Ti2HgC2 (P4mm), +1.5% [110] uniaxial strain, lateral dimensions fixed by DFT (PBEsol) => average DOS within approximately ±0.2 eV of the Fermi level 0.306 states/eV per atom
tantalum diselenide, two-dimensional crystal by WC => average DOS within approximately ±0.2 eV of the Fermi level 0.813 states/eV per atom
A15 Ti3Ir, ε_biax = -2% in the (111) plane by DFT (PBE) => average DOS within approximately ±0.2 eV of the Fermi level 1.261 states/eV per atom, strain energy 2.512 meV/atom, average in-plane stress (tensile positive) -2.924 GPa
TaMoSiN (R3m), at 1.5 GPa by DFT (PBEsol) => average DOS within approximately ±0.2 eV of the Fermi level 0.486 states/eV per atom, mean Fermi speed 3.912 10⁵ m/s
Ga5P2Bi3 (Imm2), ε_biax = -3% in the (100) plane by DFT-LDA (remark: doubtful: the k-mesh, or the interpolation on it, may be too coarse) => average DOS within approximately ±0.2 eV of the Fermi level 0.076 states/eV per atom
L12 Ni3Fe (Pm-3m) by AM05 => average DOS within approximately ±0.2 eV of the Fermi level 0.760 states/eV per atom, spin polarisation of the electronic states near the Fermi level -57.42 %, maximum site-projected spin moment 2.793 μ_B; vs expt.: ordered moment 2.97 μB (for Fe, neutron diffraction)
InBBi2 (R3m), constrained to the InBSb2 lattice by DFT (PBEsol) => average DOS within approximately ±0.2 eV of the Fermi level 0.275 states/eV per atom
SrTaP2Br (Ima2), constrained to the SrTaP2Cl lattice by DFT (PBEsol) => average DOS within approximately ±0.2 eV of the Fermi level 0.203 states/eV per atom
TiTaCo6 (P4/mmm) by r2SCAN meta-GGA => average DOS within approximately ±0.2 eV of the Fermi level 0.797 states/eV per atom
ditungsten carbide (Pnnm) by DFT (PBEsol) => average DOS within approximately ±0.2 eV of the Fermi level 0.501 states/eV per atom, total energy with respect to the P-31m structure -11.13 meV/atom
PtCu3Al4 (P4/mmm) by DFT (PBE) => average DOS within approximately ±0.2 eV of the Fermi level 0.259 states/eV per atom
MnCoNi6 (P4/mmm) by DFT (PBE) => average DOS within approximately ±0.2 eV of the Fermi level 1.224 states/eV per atom, spin polarisation of the electronic states near the Fermi level -68.01 %, maximum site-projected spin moment 3.252 μ_B
CoCu2Al (P4/mmm) by DFT (PBE) => average DOS within approximately ±0.2 eV of the Fermi level 0.899 states/eV per atom, mean Fermi speed 2.603 10⁵ m/s, spin polarisation of the electronic states near the Fermi level -57.12 %, maximum site-projected spin moment 1.307 μ_B
BaHg (Pm-3m) by PBE+D4 => average DOS within approximately ±0.2 eV of the Fermi level 0.695 states/eV per atom, mean Fermi speed 6.711 10⁵ m/s
CuGeO2 (P4/nmm) by PBEsol+U => average DOS within approximately ±0.2 eV of the Fermi level 0.238 states/eV per atom
LaYTi2O6 (P4/mmm), constrained to the LaYSc2O6 lattice by MS2 => average DOS within approximately ±0.2 eV of the Fermi level 0.471 states/eV per atom